First-principles data

We ran r²SCAN on GdCd₄O₁₀B₃ [Cm] and found that its atomic volume is 12.0 Å³ per atom. Experimentally, it has a volume of 12.04 Å³/atom (293 K, diffraction).
When ZnLi₂Ge [F4̄3m] is calculated with vdW-DF-cx, the atomic volume is 14.3 Å³ per atom. In experiments on ZnLi2Ge (F-43m), the volume is 14.28 Å³/atom (diffraction).
We ran vdW-DF3-opt2 on full-Heusler SnHfNi₂ [Fm3̄m] and found that its atomic volume is 15.1 Å³ per atom. As measured, it has a volume of 15.19 Å³/atom (diffraction).
When Ga₂CaO₄ [Pna2₁] is calculated with B3LYP, the atomic volume is 13.5 Å³ per atom. Experimentally, it has a volume of 12.69 Å³/atom (diffraction).
We ran HSEsol on CsSCN [Pnma] and found that its atomic volume is 25.8 Å³ per atom. In experiments on it, the volume is 26.31 Å³/atom (diffraction).
We ran vdW-DF3-opt2 on tetragonal Ta₅Si₃ and found that its atomic volume is 15.8 Å³ per atom. When it is measured, the volume is 15.44 Å³/atom (diffraction).
We ran revPBE on FeB-type LaSi [Pnma] and found that its atomic volume is 26.1 Å³ per atom. In experiments on LaSi (Pnma), the volume is 25.16 Å³/atom (diffraction).
We ran HSE on chalcopyrite FeCuS₂ and found that its atomic volume is 18.6 Å³ per atom. Measurements on it find a volume of 18.22 Å³/atom (diffraction).
We ran r2SCAN+D4 on orthorhombic GaLaO₃ and found that its atomic volume is 11.7 Å³ per atom. Experimentally, it has a volume of 11.78 Å³/atom (diffraction).
When SnCsI₃ [Pnma] is calculated with AM05 (remark: it relaxed far from the starting structure), the atomic volume is 47.0 Å³ per atom. When it is measured, the volume is 43.59 Å³/atom (300 K, diffraction).
We ran r2SCAN+D3 on Heusler Co2TiSn [Fm-3m] and found that its atomic volume is 13.7 Å³ per atom. Experimentally, it has a volume of 14.02 Å³/atom (diffraction).
When Sn₂BaS₅ [Pccn] is calculated with revPBE, the atomic volume is 28.1 Å³ per atom. As measured, it has a volume of 25.21 Å³/atom (293 K, diffraction).
We ran revPBE on SbO₂ [Pna2₁] and found that its atomic volume is 14.0 Å³ per atom. Measurements on it find a volume of 12.83 Å³/atom (diffraction).
We ran MACE-MPA-0 (a learned potential that was trained on PBE), at its own relaxed structure and not DFT's on LaNi [Cmcm] and found that its atomic volume is 23.1 Å³ per atom.
When rock-salt PbS is calculated with r2SCAN+rVV10, at 300 K with vibrations, the atomic volume is 26.8 Å³ per atom. Experimentally, PbS (Fm-3m) has a volume of 26.15 Å³/atom (diffraction).
We ran DFT-LDA on CdI2-type TiCl₂ and found that its atomic volume is 18.1 Å³ per atom.
When defect chalcopyrite Ga₂HgSe₄ is calculated with GGA-PBE, the atomic volume is 27.1 Å³ per atom.
When PbBiO2Cl [Cmcm] is calculated with optB88-vdW, the atomic volume is 20.0 Å³ per atom. Experimentally, it has a volume of 19.49 Å³/atom (diffraction).
When rhombohedral CrBr₃ is calculated with optB86b-vdW, the atomic volume is 26.3 Å³ per atom. As measured, it has a volume of 25.74 Å³/atom (diffraction).
We ran HSE on CaF2 [Fm-3m] and found that its atomic volume is 13.6 Å³ per atom. When it is measured, the volume is 13.58 Å³/atom (diffraction).
When C15 Ir₂Sc is calculated with HSE, the atomic volume is 16.5 Å³ per atom. As measured, Ir2Sc (Fd-3m) has a volume of 16.53 Å³/atom (diffraction).
We ran PBE0 on orthorhombic FeGdO₃ and found that its atomic volume is 11.5 Å³ per atom. When it is measured, the volume is 11.50 Å³/atom (diffraction).
When SrAl2O4 [P21] is calculated with r²SCAN, the atomic volume is 13.7 Å³ per atom. As measured, it has a volume of 13.71 Å³/atom (diffraction).
We ran vdW-DF3-opt2 on β-KBH₄ and found that its atomic volume is 11.5 Å³ per atom. As measured, KBH4 (P42/nmc) has a volume of 12.01 Å³/atom (diffraction).